At the r2SCAN level, epsilon-Fe2N-type W2C shows a shear modulus of 175 GPa and a Young's modulus of 451 GPa. When it is measured, the Young's modulus is 444 GPa (polycrystal, extrapolated to zero porosity from the density dependence).
At the r2SCAN level, monoclinic ZnAu2F8 (space group P2_1/c) shows an energy of formation of -1.58 eV per atom.
At the HSE06 level, trigonal ordered Cd0.2Zn0.8S (space group P3m1) shows a calculated least direct gap of 2.58 eV. When Cd0.2Zn0.8S (alloy, F-43m) is measured, the band gap is 3.25 eV (film, 190 nm, optical absorption).
At the r2SCAN level, tetragonal NdCo2Ge2 (space group I4/mmm) shows an energy of formation of -0.55 eV per atom.
According to PBEsol, hexagonal Y2Ge (space group P-62m) has a volume of 24.7 Å³ per atom.
At the RPBE level, a (121)-oriented surface of tetragonal FePt4 (space group I4/m) shows an adsorption energy of H by RPBE of -0.40 eV.
According to r2SCAN, orthorhombic Y2NiInSn5 (space group Amm2) has a net moment of 0.00 μB per atom.
At the r2SCAN+rVV10 level, tetragonal TlLaTiO4 (space group P4/nmm) shows a net moment of 0.00 μB per atom.
At the revTPSS level, eta-carbide W3Fe3C shows a net moment of 0.00 μB per atom.
At the r2SCAN+rVV10 level, tetragonal Lu3Ru2Cd (space group P4/mmm) (face: (0 0 1)) shows a surface energy of the lowest termination of (001) of 1.04 J/m² and a work function of the lowest termination of (001) of 2.95 eV.
According to r2SCAN, tetragonal MnGe2 (space group I4/mcm) has a largest atomic moment of 2.70 μB, a magnetisation of 0.00 T, a size of the spin polarisation at Fermi level of 0.00 % and a lead of parallel spins over the best other order of -18 meV per magnetic atom.
At the r2SCAN level, hexagonal Zr3Cu4Ge2 (space group P-62m) shows an adsorption energy of F by r2SCAN of -2.586 eV.
At the r2SCAN level, Mg2Ni3Si Laves phase shows a net moment of 0.00 μB per atom.
At the the study of doping limits (r2SCAN, against HSE06's band edges) level, tetragonal CuMg2InS4 (space group I-42m) shows a n-type doping limit below the conduction-band bottom of 0.40 eV and a p-type doping limit above the valence-band top of 0.81 eV.
According to r2SCAN, a (20-1)-oriented surface of monoclinic Mg3NiGa3 (space group C2/m) (remark: on (20−1), next to Mg and Ni) has an energy of H2's fragments side by side in r2SCAN of -0.02 eV.
At the r2SCAN+rVV10 level, InSb2Te4 (space group R-3m) shows an elongation of the equilibrium shape of 1, a flatness of the equilibrium shape of 1.936, a share of the equilibrium shape on its main form of face of 38 %, a mean surface energy of the equilibrium shape of 0.28 J/m², a formation energy of a 5 nm particle of -0.113 eV per atom and a sphericity of the equilibrium shape of 0.88.
According to r2SCAN, a (101)-oriented surface of orthorhombic LaAuO3 (space group Pbcm) has a surface energy of 0.97 J/m².
At the r2SCAN level, a (112)-oriented surface of tetragonal WNi6Al (space group P4/mmm) (remark: on (112), with the saddle 0.65 eV below the gas) shows a barrier to splitting gaseous H2S in r2SCAN of 0.00 eV.
According to MS2, ζ′-Ag2Ga has a density of 9.70 g/cm³ and a states at Fermi level of 0.29 per eV per atom.
According to PBEsol, 6H-CaAlSi (space group P63/mmc) has a net moment of 0.00 μB per atom.
According to r2SCAN, hexagonal CaLaIn (space group P6_3/mmc) has a volume of 32.2 Å³ per atom.
According to r2SCAN, hexagonal Sc2(SeO3)3 (space group P6_3/m) has a density of 3.51 g/cm³, an energy above competing phases of -31 meV/atom and a cohesive energy of 4.86 eV/atom.
According to r2SCAN, LaSnO (space group P4/nmm) (no spin) has a volume of 23.5 Å³ per atom.
At the r2SCAN level, Sc3Co2Ga9 (space group Immm) shows a shear modulus of 70 GPa and a Young's modulus of 172 GPa.
According to the study of a defect (r2SCAN, along one configuration coordinate), phosphorus on the oxygen site in rhombohedral Sc2O3 (space group R-3c) has a width of the defect's emission band at half its height, at 300 K of 0.57 eV and a defect's Huang-Rhys factor of 12.1.
At the HSE06 level, tetragonal Ba3Y2O6 (space group I4/mmm) (carriers: electrons) shows an electron mass in HSE06, in the lightest direction of 0.85 mₑ, an assured density-of-states mass of the electrons in HSE06 of 2.26 mₑ, a complexity factor of the electrons in HSE06 of 2.3, an assured complexity factor of the electrons in HSE06 of 2.3, a least vertical distance from the electrons' band to the next, near its edge, in HSE06 of 1.97 eV and a least vertical distance from the electrons' band to the next, near its edge, in HSE06, up to 5 eV of 1.97 eV.
At the r2SCAN+U level, monoclinic Ti3V5O16 (space group Cm) shows a density of 4.14 g/cm³ and an energy above competing phases of 124 meV/atom.
At the r2SCAN level, CdPo (space group F-43m) shows an energy of formation of -0.37 eV per atom.
At the r2SCAN level, monoclinic Sr7CoTi6Ir2O24 (space group Cm) shows an energy of formation of -2.90 eV per atom.
At the HSE06 level, orthorhombic Zn2TaN3 (space group Cmc2_1) shows a calculated band gap of 3.61 eV. Measurements on Zn2TaN3 (alloy, P63mc) find a band gap of 2.4 eV (film, UV-Vis absorption).
At the r2SCAN level, rhombohedral MgAg3In3 (space group R3m) shows a calculated band gap of 0.00 eV.
At the r2SCANh level, hexagonal ZnTi4N3 (space group P6_3/mmc) shows a volume of 11.1 Å³ per atom.